In experiments on SrSnP (P4/nmm), the band gap is 0 eV (a metal, no gap). Within DFT-HSE06, the strontium tin phosphide SrSnP (space group No. 11) is found to have a calculated band gap of 0.00 eV.